First-principles data

lead tin selenide (Pb4SnSe5) in I4/mmm by PBEsol -> unit cell dimension a 4.292 Å, c-axis lattice parameter 30.39 Å, mass density 7.963 g/cm^3, avg. NN distance rNN 3.018 Å, d_min(Sn–first shell) 2.983 Å, distance from Sn to its farthest first-shell neighbor 3.035 Å
barium cobalt oxide (BaCoO2) in P3_121 by PBE+U -> unit cell dimension a 5.914 Å, c-axis lattice parameter 6.754 Å [observed: a = 5.85, c = 6.73 Å (hexagonal, BaZnO2 type)]
MoReS3Te in P3m1 by PBE+D3(BJ) -> unit cell dimension a 3.176 Å, c-axis lattice parameter 12.69 Å, mass density 7.582 g/cm^3, avg. NN distance rNN 2.454 Å, d_min(Re–first shell) 2.353 Å, distance from Re to its farthest first-shell neighbor 2.353 Å
TiNBr in Cmmm, at 6 GPa by PBE -> unit cell dimension a 6.410 Å, unit-cell edge length b 9.346 Å, c-axis lattice parameter 3.130 Å, mass density 5.021 g/cm^3, avg. NN distance rNN 2.152 Å, avg. 1NN shell distance (Ti site) 1.990 Å
yttrium scandium gallium nitride (YSc5GaN7) in Cm, +2.4% biaxial strain in the (001) plane by PBEsol -> unit cell dimension a 10.80 Å, unit-cell edge length b 3.255 Å, c-axis lattice parameter 9.471 Å, mass density 4.831 g/cm^3, avg. NN distance rNN 2.200 Å, d_min(Ga–first shell) 2.103 Å
neodymium aluminum germanide (NdAlGe) in I4_1md by LDA -> unit cell dimension a 4.164 Å, c-axis lattice parameter 14.62 Å, mass density 6.392 g/cm^3, avg. NN distance rNN 2.671 Å, d_min(Nd–first shell) 3.180 Å, distance from Nd to its farthest first-shell neighbor 3.218 Å [observed: a = 4.226, c = 14.604 Å (tetragonal LaPtSi type, 20 K, neutron powder diffraction)]
EuTe in Fm-3m by PBEsol -> unit cell dimension a 6.373 Å, mass density 7.176 g/cm^3, avg. NN distance rNN 3.186 Å [observed: a = 6.597 Å, density 6.45 g/cm³ (rock salt)]
HfZrTiN3 in P3m1 by PBEsol -> unit cell dimension a 3.136 Å, c-axis lattice parameter 7.640 Å, mass density 9.176 g/cm^3, avg. NN distance rNN 2.190 Å, d_min(Zr–first shell) 2.247 Å, distance from Zr to its farthest first-shell neighbor 2.284 Å
Pt-Pb compound PtPb4 in Ccce by LDA -> unit cell dimension a 6.607 Å, unit-cell edge length b 11.91 Å, c-axis lattice parameter 6.603 Å, mass density 13.08 g/cm^3, avg. NN distance rNN 2.843 Å
indium copper oxide (In3Cu5O4) in C2, +2.25% biaxial strain in the (100) plane by PBE -> unit cell dimension a 6.099 Å, unit-cell edge length b 7.564 Å, c-axis lattice parameter 9.425 Å, mass density 5.595 g/cm^3, avg. NN distance rNN 1.988 Å, d_min(Cu–first shell) 1.841 Å
cadmium carbide (CdC6) in P6/mmm, at 3 GPa by PBE -> unit cell dimension a 4.253 Å, c-axis lattice parameter 6.405 Å, mass density 3.053 g/cm^3, avg. NN distance rNN 1.714 Å, d_min(C–first shell) 1.416 Å, distance from C to its farthest first-shell neighbor 1.420 Å
HfGeO4 in P-4m2 by PBE -> unit cell dimension a 3.463 Å, c-axis lattice parameter 5.448 Å, mass density 8.009 g/cm^3, avg. NN distance rNN 1.964 Å